Calculated properties

Calculations on GaAlN2 (space group I-42d) (+2.4% biaxial strain in the (100) plane) with DD-RSH-CAM yield a calculated E$_{gap}$ of 4.47 eV.

Calculations on B$_{4}$N$_{2}$PAs (space group P3m1) with HISS (remark: doubtful) yield a calculated E$_{gap}$ of 0.68 eV.

Calculations on HfTa$_{2}$VC$_{2}$ (space group Pm) with HSE06 yield a calculated E$_{gap}$ of 0.00 eV.

Calculations on Ba2LuTaO6 (space group Fm-3m) with HSE06 yield a calculated E$_{gap}$ of 5.07 eV.

With LDA, we obtain for WGe5C6 (space group C222) a calculated E$_{gap}$ of 0.00 eV.

Calculations on InTi5 (space group P-6m2) (at 10 GPa) with LDA yield a calculated E$_{gap}$ of 0.00 eV.

With HSE06, we obtain for AlB$_{5}$N$_{6}$ (space group P3m1) (+2.25% biaxial strain in the (0001) plane) a calculated E$_{gap}$ of 5.28 eV.

With GW (G0W0@r²SCAN), we obtain for ordered Si$_{0.5}$Ge$_{0.5}$ (space group Imm2) (-2.4% biaxial strain in the (001) plane, other dimensions held) a calculated E$_{gap}$ of 0.57 eV. In the lab, Si0.5Ge0.5 (alloy, amorphous) shows an optical gap of 1.45 eV (film, hydrogenated a-Si,Ge:H, about 50 at.% Ge, glow discharge, Tauc plot).

Calculations on PtRhCuAl (space group P4$_{2}$/mmc) with HSE06 yield a calculated E$_{gap}$ of 0.00 eV.

Calculations on KAgO2 (space group C2/c) with HSE06 yield a calculated E$_{gap}$ of 2.96 eV.

With LDA, we obtain for GaBP2 (space group R3m) (+1% biaxial strain in the (0001) plane) a calculated E$_{gap}$ of 0.36 eV.

Calculations on ZrWN$_{2}$ (space group P-6m2) with GGA-PBEsol yield a calculated E$_{gap}$ of 0.00 eV.

Calculations on ordered In$_{0.25}$Ga$_{0.5}$Al$_{0.25}$As (space group Amm2) (-3% uniaxial strain along [100], other dimensions held) with HSE06 yield a calculated E$_{gap}$ of 1.09 eV.

With HSE12s+SOC, we obtain for Ta$_{2}$Nb$_{2}$CN (space group P3m1) (+1% biaxial strain in the (11-20) plane) a calculated E$_{gap}$ of 0.00 eV.

Calculations on Hf$_{2}$SnS$_{2}$Se$_{4}$ (space group P3m1) (-1% uniaxial strain along [11-20]) with r²SCAN+D3(BJ) yield a calculated E$_{gap}$ of 0.59 eV.

Calculations on In$_{6}$PSb$_{5}$ (space group C222) (at 1.5 GPa) with r²SCAN yield a calculated E$_{gap}$ of 0.24 eV.

Calculations on ordered Ti$_{2}$Mo$_{0.5}$W$_{0.5}$Al$_{3}$ (space group C2/m) with r²SCAN+D3(BJ) yield a calculated E$_{gap}$ of 0.00 eV.

Calculations on HfTi3Ge2C6 (space group P3m1) (on the lattice of HfTi3Si2C6) with HSE06 yield a calculated E$_{gap}$ of 1.53 eV.

With MS1, we obtain for Y$_{2}$Rh$_{6}$BC (space group Fm-3m) a calculated E$_{gap}$ of 0.00 eV.

Calculations on B2 NiAl (+1% uniaxial strain along [110]) with WC yield a calculated E$_{gap}$ of 0.00 eV. Experiment gives unstrained NiAl (CsCl structure, Pm-3m) a band gap of 0 eV (metallic, no gap).

Calculations on Y$_{2}$CF$_{2}$ (space group P-3m1) with HSE06 yield a calculated E$_{gap}$ of 1.97 eV.

With HSE06, we obtain for TaMoSi$_{2}$P$_{2}$ (space group P4mm) a calculated E$_{gap}$ of 0.00 eV.

Calculations on zinc blende HgS with N12-SX yield a calculated E$_{gap}$ of 0.38 eV. In the lab, HgS (F-43m) shows an optical gap of 0.54 eV (film, absorption edge from transmission and reflection).

With HSEsol, we obtain for CaCo$_{2}$Ge$_{2}$ (space group I4/mmm) (on the lattice of BaCo2Ge2) a calculated E$_{gap}$ of 0.00 eV.

Calculations on Ni$_{8}$Ga (space group I4/mmm) with GGA-PBEsol yield a calculated E$_{gap}$ of 0.00 eV.

With HSEsol, we obtain for CuGa$_{3}$P$_{2}$Se$_{2}$ (space group P-4m2) a calculated E$_{gap}$ of 1.51 eV.

With HSEsol, we obtain for 27R-SiC (space group R3m) (+1.6% biaxial strain in the (0001) plane) a calculated E$_{gap}$ of 2.77 eV. When unstrained SiC (α (mainly 6H), P63mc) is measured, the band gap is 2.86 eV (298 K).

Calculations on antifluorite Rb$_{2}$O with GGA-PBEsol yield a calculated E$_{gap}$ of 1.47 eV.

Calculations on W3Mo5 (space group P4/mmm) (on the lattice of W3Cr5) with AM05+SOC yield a calculated E$_{gap}$ of 0.00 eV.

Calculations on CdZn3Hg2S5Se (space group Cm) (+1.2% biaxial strain in the (001) plane) with HSE06 yield a calculated E$_{gap}$ of 1.39 eV.

Calculations on Ba2LaPdO6 (space group Fm-3m) with HSE06 yield a calculated E$_{gap}$ of 0.00 eV.

With GGA-PBEsol, we obtain for InGa$_{3}$NAs$_{3}$ (space group Pm) a calculated E$_{gap}$ of 0.00 eV.